First-principles data

compound  symmetry  case  method  volume [Å^3/atom]  observed
CdO  No. 136  -  DFT (PBEsol)  16.8  CdO (Fm-3m): volume = 12.94 Å³/atom (diffraction)
SiGe3O8  Immm  -3% biaxial strain in the (001) plane  DFT (LDA)  8.4  -